Al₂HF₅ (C2) / r²SCAN / cell volume per atom: 10.4 Å^3/atom
AgCaSeI (R-3m) / PET-OMat-S+D3(BJ) (machine-learned potential) / cell volume per atom: 28.4 Å^3/atom
Be4TeO7 (F-43m) / PET-OMat-S+D3(BJ) (machine-learned potential) / cell volume per atom: 9.2 Å^3/atom; vs experiment: volume = 9.06 Å³/atom (diffraction)
GeSiO4 (Cmmm) / r²SCAN / cell volume per atom: 8.5 Å^3/atom